Calculated properties

r2SCAN run on NbRh2Pt (P4/mmm), neutral Rh-on-Nb antisite, 32-atom cell finished: density of states within about 0.4 eV of the Fermi level = 0.794 states/eV per atom
HSE06 run on CsRb3Pb4Br12 (Im-3m) finished: calculated band gap = 2.32 eV
r²SCAN+D3(BJ) run on monoclinic Pt₃Hf₂Se₅Te₅ (Cm) finished: lattice constant a = 32.24 Å, lattice constant b = 3.815 Å, lattice constant c = 6.338 Å
r²SCAN-L run on orthorhombic Zn₂PdBa (Cmcm) finished: density of states within about 0.2 eV of the Fermi level = 0.472 states/eV per atom
MACE-MPA-0 (machine-learned potential) run on tetragonal ZnNi₂Co (I4/mmm) finished: formation energy = -0.05 eV per atom
BLYP run on hexagonal Hf₈Ti (P6/mmm) finished: density of states within about 0.4 eV of the Fermi level = 1.089 states/eV per atom
r²SCAN+D3(BJ)-ATM+SOC run on Ti6AuAs2 (P-62m), (10-10) surface, 6.1 Å film finished: density of states within about 0.2 eV of the Fermi level = 1.488 states/eV per atom
SCAN+rVV10 run on rhombohedral Au₂Pd₃Ca (R3̄m) finished: density of states within about 0.4 eV of the Fermi level = 0.524 states/eV per atom
r2SCAN run on Ti3GaO (Cmcm), Nb substituting for Ti (site 2 of 2), 1 in 18 finished: density of states within about 0.4 eV of the Fermi level = 0.605 states/eV per atom
rev-vdW-DF2 run on trigonal Sc₂S₃ (P3̄m1) finished: calculated band gap = 1.48 eV [experiment: Sc2S3 (Fddd): band gap 2.53 eV (powder, diffuse reflection spectroscopy)]
LDA run on SnPtO4 (I41md), (110) surface, 11.6 Å film finished: electron affinity = 6.80 eV
SCAN+rVV10 run on tetragonal BeMgSi₂As₄ (I4̄) finished: calculated widest gap near the Fermi level = 1.403 eV, calculated gap between filled and empty levels = 1.403 eV
GAM run on CoNi7 (Fm-3m), neutral B interstitial, 32-atom cell finished: density of states within about 0.4 eV of the Fermi level = 1.350 states/eV per atom, spin polarisation near the Fermi level = -76.32 %, net spin moment of the cell = 23.67 μB, largest spin moment on one atom = 1.896 μB
HSE06 run on triclinic Tl₄Cs₄Te₄SeS (P1̄) finished: calculated band gap = 0.00 eV
DD-r²SCANH run on chalcopyrite AlCuS₂, Zr dopant on an Al site, 1/10 substitution (remark: doubtful) finished: calculated widest gap near the Fermi level = 1.962 eV [experiment: undoped AlCuS2 (I-42d): band gap 3.49 eV (300 K, optical)]
HSE06 run on hexagonal Ga₃PdSr₂ (P6̄m2), neutral H in an interstitial position, calculated in a cell of 24 atoms finished: density of states within about 0.4 eV of the Fermi level = 0.405 states/eV per atom
HSE06 run on orthorhombic BiMnSe₂Br(0 1 0) surface (Pnma), film thickness 8.0 Å (remark: not the ground state) finished: net magnetic moment = 1.00 μB per atom
HSEsol run on monoclinic Y₃GeTe₂ (C2/m) finished: density of states within about 0.4 eV of the Fermi level = 0.271 states/eV per atom
r2SCAN run on LuTaO4 (P21/c), Nb substituting for Ta, 1 in 8 finished: lattice constant a = 7.471 Å, lattice constant b = 5.240 Å, lattice constant c = 7.484 Å, mean distance from the doped site to its 6 nearest neighbours = 1.994 Å, change in volume per atom = -0.110 %
r2SCAN run on Sc4HfN4 (R-3m), neutral Hf vacancy, 36-atom cell, from the pure elements (remark: doubtful) finished: formation energy = 3.96 eV
LAK run on B2 AlPt (remark: doubtful) finished: density of states within about 0.4 eV of the Fermi level = 0.327 states/eV per atom
TASK run on Al2SbBi (I-42d), (110) surface, 17.7 Å film finished: electron affinity = 3.56 eV
r2SCAN run on orthorhombic Sn₂AuSr(0 0 1) surface (Cmcm), film thickness 9.3 Å finished: mean distance to the nearest neighbour = 2.910 Å, distance between the film's outermost nuclei = 7.538 Å, shortest distance between two atoms = 2.672 Å
MS1 run on hexagonal MoMgN₂(112̄0) surface (P6₃/mmc), film thickness 7.2 Å finished: electron affinity = 3.28 eV